Simulation summary

When CuZn [Pnma] is calculated with DFT-r2SCAN, the E_f is -0.10 eV atom⁻¹. Measurements on CuZn (Pm-3m) find a formation enthalpy of -23.9 kJ/mol.
We ran DFT-r2SCAN on Li2TiO3 [Immm] and found that its E_f is -2.84 eV atom⁻¹. Experiment gives Li2TiO3 (C2/c) a formation enthalpy of -1670.7 kJ/mol (298.15 K).
When FePS [P21/c] is calculated with DFT-r2SCAN, the E_f is -0.50 eV atom⁻¹.
When NaLi3TiO4 [I4/m] is calculated with r2SCAN+rVV10, the E_f is -2.54 eV atom⁻¹.
When hexagonal BaTiS3 [P63/mmc] is calculated with DFT-HSE06, the E_f is -1.85 eV atom⁻¹.
When ZrGeP4 [I4/mcm] is calculated with r2SCAN+rVV10, the E_f is -0.30 eV atom⁻¹.
When M′-SmTaO4 is calculated with DFT-r2SCAN, the E_f is -3.54 eV atom⁻¹.
When SrAlSiH [P3m1] is calculated with DFT-r2SCAN, the E_f is -0.53 eV atom⁻¹.
We ran r2SCAN+rVV10 on LiInSnTe4 [I-4] and found that its E_f is -0.48 eV atom⁻¹.
We ran r2SCANh on Tl2BaO2 [R-3m] and found that its E_f is -1.49 eV atom⁻¹.
We ran DFT-r2SCAN on Mg2AuIn [F-43m] and found that its E_f is -0.22 eV atom⁻¹.
When MnBr3 [R3] is calculated with r2SCAN+U+rVV10, the E_f is -0.86 eV atom⁻¹.